Computed values

Task: estimate the HSE06+D3 result for V2O3F (Imma).
Answer: largest atomic moment 1.49 μB, magnetisation 0.56 T and lead of parallel spins over the best other order 14 meV per magnetic atom

Task: estimate the r2SCAN result for TlPbBiF6 (P-3, trigonal).
Answer: density 8.52 g/cm³, energy above competing phases 19 meV/atom and cohesive energy 3.82 eV/atom

In experiments on Ba2YGaTe5 (Cmc21), the volume is 34.73 Å³/atom (153 K, diffraction).
Q: What does PBE give for Ba2YGaTe5 (Cmc2_1, orthorhombic)?
A: The volume is 37 Å³ per atom.

Task: estimate the PBE result for EuAu2In (Cmcm, orthorhombic).
Answer: volume 24 Å³ per atom